Calculations on CoIrNi2Si8 (R-3m) with MACE-MPA-0 (machine-learned potential) yield an elastic stiffness c44 of 51.07 GPa, a highest Γ-point phonon frequency of the simulation cell of 348.7 1/cm, a Poisson's ratio ν$_{H}$ in the Hill approximation of 0.376, a longitudinal wave speed c$_{L}$ in a polycrystal of 6.353 km s⁻¹, a polycrystalline transverse sound velocity of 2.834 km s⁻¹ and a Debye temperature from elastic constants of 396.4 K. With rev-vdW-DF2, we obtain for WMoSeTe3 (Pm) a m$_{e}$* of 0.52 m0. Calculations on a neutral tungsten monovacancy in orthorhombic WIrO$_{5}$ (Amm2) (28-atom cell, from the pure elements) with DFT-r2SCAN yield a formation energy E$_{f}$ of 9.80 eV. Calculations on rhombohedral MoSiC$_{2}$ (R3m) with PET-OMat-S (machine-learned potential) yield a bulk modulus of 202 GPa. Calculations on the (110) surface plane of bcc columbium (9.3 Å film) with DFT-PBEsol yield a WF of 4.24 eV. In experiments on it, the work function is 4.63 eV ((110) face). Calculations on the (11-20) surface of La2GaAlO6 (R-3) (10.8 Å film) with PBE+D3(BJ) (remark: doubtful: it includes the strain energy of another functional's geometry) yield a surface energy σ of 1.54 J/m². Calculations on a two-dimensional crystal of rhombohedral zirconium(I) chloride (R$\bar{3}$m) (2 layers) with DFT (LDA) yield an energy of cleavage of 0.20 J/m². With DFT-PBE, we obtain for silver substituting for lithium in α-LiSiNO (1 in 8) (remark: doubtful: it includes the strain energy of another functional's geometry) a ΔE$_{sub}$ of 3.84 eV. With PBE+D3(BJ), we obtain for a two-dimensional crystal of monoclinic In$_{2}$SeS (Cm) (2 layers) (remark: doubtful) an ionisation energy of 5.89 eV. Calculations on the (100) surface plane of orthorhombic Al$_{4}$GaAs$_{5}$ (Imm2) (6.0 Å film) with DFT-PBEsol yield an ionisation energy of 5.31 eV. Calculations on 2H-tungsten(IV) telluride (P6$_{3}$/mmc) with HSE06@PBE yield a computed width of the largest electronic gap close to E$_{F}$ of 1.205 eV and a computed ε(lowest unoccupied) − ε(highest occupied) of 1.205 eV. When WTe2 (1T') is measured, the band gap is 0.06 eV (monolayer, film, epitaxial, approximate, spin-orbit gap, STS and ARPES). Calculations on rhombohedral Hf$_{2}$CN (R$\bar{3}$m) with DFT-PBEsol yield a lattice parameter along the a axis of 3.218 Å and a lattice parameter c of 15.77 Å. Calculations on a two-dimensional crystal of hexagonal indium(II) telluride (P$\bar{6}$m2) (1 layer) with PBE+D3(BJ) yield a CBM depth below vacuum of 3.84 eV. Calculations on monoclinic HgCd$_{3}$Se$_{2}$S$_{2}$ (Pm) with PW91 (remark: doubtful: the gap is so narrow that the bands may be inverted) yield a m$_{e}$* of 0.04 m0. With DFT-r2SCAN, we obtain for Nb substituting for Mo (site 1 of 3) in TiMoN2 (P-6) (11.1% Nb) a DOS within ~0.4 eV of E$_{F}$ of 0.164 states/eV per atom. Calculations on a sheet of NbWSe4 (Cm) (2 layers) with PBE+D3(BJ) yield a WF of 5.41 eV. With DFT-PBE, we obtain for a film, in (110) orientation, of indium monoantimonide (about 9 Å thick, with N for the outermost Sb) an average distance from each atom to its closest neighbor of 2.405 Å, an out-of-plane distance between the outermost atoms of 5.441 Å and a shortest interatomic distance between a substituted site and the remainder of the film of 2.142 Å. Calculations on monoclinic ZnMgGe$_{2}$O$_{6}$ (Cm) with rigid-ion Morse (force field) yield a volume of 10.9 A^3/atom. With DFT-PBEsol, we obtain for ilmenite-type zinc metasilicate a mean high-frequency relative permittivity of 3.814, a direction-averaged n(0) of 1.953 and an optical anisotropy Δn (n$_{e}$ − n$_{o}$) of 0.031. Experiment gives ZnSiO3 (amorphous) a refractive index of 1.65 (at 589 nm). With DFT (LDA), we obtain for the (001) surface plane of orthorhombic dicobalt carbide (Pnnm) (4.2 Å film) an average distance from each atom to its closest neighbor of 1.815 Å, a height difference between the highest and lowest nuclei in the film of 2.848 Å and a shortest nearest-neighbor distance of 1.786 Å. Calculations on the (010) surface plane of monoclinic Co$_{2}$AgNaO$_{4}$ (C2/m) (7.2 Å film) with DFT-PBE (remark: doubtful: the cell isn't fully relaxed) yield a computed E$_{g}$^dir of 0.068 eV. With DFT-r2SCAN, we obtain for Zn substituting for Al in Nb4AlC3 (P63/mmc) (25% Zn) (remark: doubtful: the average over energy may be far from the value at the Fermi level itself, and can even change the other way) a DOS within ~0.4 eV of E$_{F}$ of 0.277 states/eV per atom. With DFT-PBEsol, we obtain for scandium substituting for hafnium in tetragonal ZrHfBa$_{2}$O$_{6}$ (P4/mmm) (1 in 4) (remark: doubtful: the moment doesn't fit the electron count, so bands are partly filled on this k-mesh) a total spin magnetic moment of the cell of 0.618 μB and a maximum spin magnetic moment on a single atom of 0.049 μB. With DFT-PBE, we obtain for a freestanding sheet of NbWTe3Se (remark: doubtful: it includes the strain energy of another functional's geometry) a ΔE$_{f}$ of -0.34 eV atom⁻¹.